Calculations on Al2GeS (I-42d) (ε_biax = -1.5% in the (110) plane, all other strains zero) with HSE06 yield a theoretical bandgap of 1.69 eV.

Measurements on unstrained CuBS2 (I-42d) find a band gap of 3.61 eV (powder, UV-Vis diffuse reflectance). With HSE06, we obtain for CuBS2 (I-42d) (ε_biax = +3% in the (110) plane, all other strains zero) a theoretical bandgap of 2.97 eV.

With PBEsol, we obtain for Co2NiCu3Sn6 (R-3) (P = 8 GPa) a theoretical bandgap of 0.00 eV.

With evGW0@r2SCAN, we obtain for cristobalite-type BAsO4 (I-4) (-1.2% biaxial strain in the (110) plane) a theoretical bandgap of 8.38 eV.

Calculations on SrAu2Ga (R-3m) with HSE06 yield a theoretical bandgap of 0.00 eV.

Calculations on Mn3FeNi2 (P4/mmm) (ε_biax = +3% in the (110) plane, all other strains zero) with r2SCAN yield a theoretical bandgap of 0.00 eV.

With SCAN+rVV10, we obtain for TiAs2O6H2 (P-3) a theoretical bandgap of 3.19 eV.

Calculations on Al4P3N (P-43m) with DSH yield a theoretical bandgap of 1.41 eV.

With HSE06, we obtain for MnCoSe2 (P-4m2) (remark: doubtful) a theoretical bandgap of 0.41 eV.

With HISS, we obtain for EuLaPd2Sb2 (P-3m1) a theoretical bandgap of 0.00 eV.

With PBEsol, we obtain for SrAg2P2 (I4/mmm) a theoretical bandgap of 0.00 eV.

Calculations on GaAl4Sb3As2 (R3m) with LAK yield a theoretical bandgap of 0.48 eV.